DFT results

[PBEsol] B₂CoFe₃ (space group Fmm2): theoretical electronic band gap = 0.00 eV
[MACE-MPA-0 (machine-learned potential)] RuRhCo8 (space group P3m1), +2% uniaxial strain along [11-20]: strain energy Es = 3.910 meV atom⁻¹, σ_uniaxial (tensile > 0) = 5.196 GPa
[PBE] AlO₆RuY₂ (space group Fm-3m), external pressure of 20 GPa: average DOS within approximately ±0.2 eV of the Fermi level = 0.344 states/eV per atom
[PBEsol] Ga₄In₂S₃Se₃, 2D sheet, uniaxial strain εxx = +3%, x ∥ shortest lattice vector (remark: doubtful): VBM depth below vacuum = 5.96 eV
[SevenNet-0 (machine-learned potential)] Ag₂GeS₃ (space group Cc): cell volume per atom = 22.9 Å³ per atom; vs measured: Ag2GeS3 (Cmc21): volume = 22.06 Å³/atom (diffraction)
[r2SCAN+rVV10] Cu₂Na₂O₆W (space group C2/m) (remark: doubtful): hole effective mass (harmonic mean over directions) = 5.197 mₑ
[PBE] InSb₆Sc₃Y₂ (space group Cm): average of the 6 shortest interatomic distances from the Sb site = 3.034 Å
[PBEsol] Mo3Fe3Sn2 (space group Amm2), +1.2% uniaxial strain along [001]: average DOS within approximately ±0.2 eV of the Fermi level = 0.649 states/eV per atom, spin polarization near EF = 0.58 %, maximum site-projected spin moment = 2.248 Bohr magnetons, strain energy Es = 1.080 meV atom⁻¹, σ_uniaxial (tensile > 0) = 1.943 GPa
[HSEsol] Au₂HgSiTe₄ (space group I-42m): theoretical electronic band gap = 0.00 eV
[r²SCAN] Ni₃PtSi₄ (space group Pm): average DOS within approximately ±0.2 eV of the Fermi level = 0.273 states/eV per atom
[r2SCAN+rVV10] Mo₃Te₈W (space group Pmm2): cell volume per atom = 25.8 Å³ per atom
[r²SCAN] NiAs-type PtSn (space group P63/mmc), -0.5% uniaxial strain along [0001]: average DOS within approximately ±0.2 eV of the Fermi level = 0.349 states/eV per atom, average electron speed at the Fermi level = 10.55 10⁵ m/s, strain energy Es = 0.476 meV atom⁻¹, σ_uniaxial (tensile > 0) = -1.323 GPa